formula, space group, system, method, remark, result, measured
SrPbSn2O6, "Imm2, orthorhombic", -, SevenNet-0+D3(BJ) (machine-learned potential), -, G_Hill 65.28 GPa; isotropic Young's modulus in the Voigt–Reuss–Hill (VRH) scheme 171.3 GPa; polycrystalline Poisson's ratio ν (Hill average) 0.312; isotropic aggregate V_P 5.594 km/s; polycrystalline shear wave velocity 2.924 km/s; Debye temperature from elastic wave velocities 407.4 K, -
CaSc2Ir3, "P4/mmm, tetragonal", -, optB88-vdW, doubtful: it includes the strain energy of another functional's geometry, formation enthalpy -0.9 eV per atom, -
Sr2GaAuN, "P4/mmm, tetragonal", -, HSE06, -, theoretical band gap 0.0 eV, -
Hf2SSe2Te, P3m1, -, LDA, -, formation enthalpy -1.3 eV per atom, -
MnCo2In, "Fm-3m, cubic", -, r²SCAN, "doubtful: the cells may be in different spin or electronic states, so their differences needn't come from the stated change", mass density 8.851 g/cm³; avg. NN distance r_NN 2.597 Å; length of lattice vector a 5.998 Å; average In-site bond length (8 nearest neighbors) 2.597 Å, -
cadmium selenide, "R3m, rhombohedral", -, Stillinger-Weber (force field), -, volume 28 Å³ per atom, CdSe (P63mc): volume = 28.05 Å³/atom (diffraction)
TaNb2VC4, "P3m1, trigonal", with the lattice vectors of TaNb2SiC4, r²SCAN, -, avg. NN distance r_NN 2.032 Å; average V-site bond length (4 nearest neighbors) 1.974 Å, -
CuRh2, P-3m1, -, vdW-DF2, -, electronic DOS in a window of about ±0.2 eV centered on the Fermi energy 1.480 states/eV per atom; Fermi-surface average of v_F 3.197 10⁵ m/s, -
K2CdSiO4, "I-4, tetragonal", -, MACE-MPA-0 (machine-learned potential), doubtful: it relaxed to a cell whose proportions differ from the given one's by over 8%, volume 17 Å³ per atom, -
Mn2Co3Tl, "Cmmm, orthorhombic", -, HSE06, doubtful: it relaxed to a cell whose proportions differ from the given one's by over 8%; without LO-TO splitting, ω_max(Γ) 233 cm-1, -
BaPdZn2, R-3m, -, HSE06, -, bulk modulus B 47 GPa, -
C15 NbCo2, "Fd-3m, cubic", +2% axial strain in the [111] direction, SevenNet-0 (machine-learned potential), -, strain energy E_s 2.492 meV atom⁻¹; uniaxial normal stress (compression negative) 3.092 GPa, -